Calculated properties

When Ru2FeSi (Fm-3m) is calculated with r²SCAN, the E<sub>f</sub> is -0.46 eV per atom.
When CaLaGe<sub>2</sub> (Amm2) is calculated with r²SCAN, the volume per atom is 25.8 Å^3/atom.
We ran r²SCAN on Al<sub>5</sub>As<sub>3</sub>S<sub>3</sub> (Pmm2) and found that its incompressibility is 52 GPa.
When zinc-blende beryllium selenide is calculated with r²SCAN, the mass density is 4.25 g/cm3, the energy relative to the most stable decomposition products is -939 meV atom⁻¹ and the atomization energy per atom is 4.10 eV per atom. Measurements on BeSe (F-43m) find a density of 4.315 g/cm³ (sphalerite) and a cohesive energy of 725 kJ/mol (heats of formation).
When zinc-blende copper(I) chloride is calculated with r²SCAN, the volume per atom is 19.2 Å^3/atom. When it is measured, the volume is 19.90 Å³/atom (diffraction).
We ran HSE06 on MgSiAsP (Cc) and found that its calculated band gap is 1.83 eV.
We ran r²SCAN on BaSrMgWO<sub>6</sub> (F-43m) and found that its magnetization M is 0.00 μB per atom.
When CaInO<sub>2</sub>Cl (C2/m) is calculated with AFQMC on cohesion (against r2SCAN), the AFQMC correction to E<sub>coh</sub> is -0.03 eV per atom.
We ran r2SCAN+rVV10 on ordered AuI<sub>1.5</sub>Cl<sub>0.5</sub> (P-1) and found that its magnetization M is 0.00 μB per atom.
When sodium magnesium hydride (Pnma) (reaction: emptying_H2) is calculated with the RPA on a reaction (on r2SCAN's orbitals), the RPA H<sub>2</sub> removal energy averaged over the entire H<sub>2</sub> content is 1.08 eV per molecule.
We ran r2SCAN+rVV10 on Bi<sub>3</sub>Sb<sub>2</sub>Te<sub>2</sub> (C2/m) and found that its magnetization M is 0.00 μB per atom.
When cubic perovskite strontium ferrate(IV) (Pm-3m) is calculated with r²SCAN, the elastic shear modulus is 105 GPa and the tensile modulus is 256 GPa.
When Cs2WSe4 (Pnma) is calculated with HSE06, the calculated band gap is 2.26 eV.
When In<sub>2</sub>BiSe(101) surface (I4<sub>1</sub>/amd) is calculated with r2SCAN+rVV10 (remark: perhaps lowered by a distortion), the surface formation energy is 0.52 J m⁻².
We ran r²SCAN on La2ZnGa3 (Fmmm) and found that its E<sub>f</sub> is -0.71 eV per atom.
We ran r²SCAN on InAl<sub>2</sub>P<sub>3</sub> (Cc) and found that its −ΔE<sub>rxn</sub> for O<sub>2</sub> uptake is 9.05 eV per molecule and its relative mass taken up as O<sub>2</sub> in the first step is 18.3 %.
When Ti10CoAs5 (I422) is calculated with r²SCAN, the elastic shear modulus is 80 GPa and the tensile modulus is 204 GPa.
We ran r²SCAN on CaAuSb(11-24) surface (P6<sub>3</sub>mc) and found that its surface formation energy is 0.63 J m⁻².
When Li<sub>2</sub>Ta<sub>3</sub>N<sub>5</sub>(010) surface (C2/m) is calculated with r²SCAN, the surface formation energy is 1.22 J m⁻².
When Ti<sub>5</sub>Ge<sub>4</sub> (Pnma) is calculated with r²SCAN, the mass density is 6.12 g/cm3, the energy relative to the most stable decomposition products is -22 meV atom⁻¹, the atomization energy per atom is 5.06 eV per atom and the density of states at the Fermi level is 0.52 per eV per atom.
When cristobalite-type boron arsenate is calculated with HSE06, the calculated band gap is 6.83 eV.
When copper(II) hexafluorotitanate (P-1) is calculated with r2SCAN+U+rVV10, the volume per atom is 12.0 Å^3/atom.
We ran HSE06 with spin-orbit coupling on CaSnO3 (Pnma) and found that its calculated band gap is 4.18 eV. Measurements on it find a band gap of 4.4 eV (orthorhombic perovskite).
When CsLuCdTe<sub>3</sub>(010) surface (Cmcm) is calculated with r²SCAN, the surface formation energy is 0.19 J m⁻².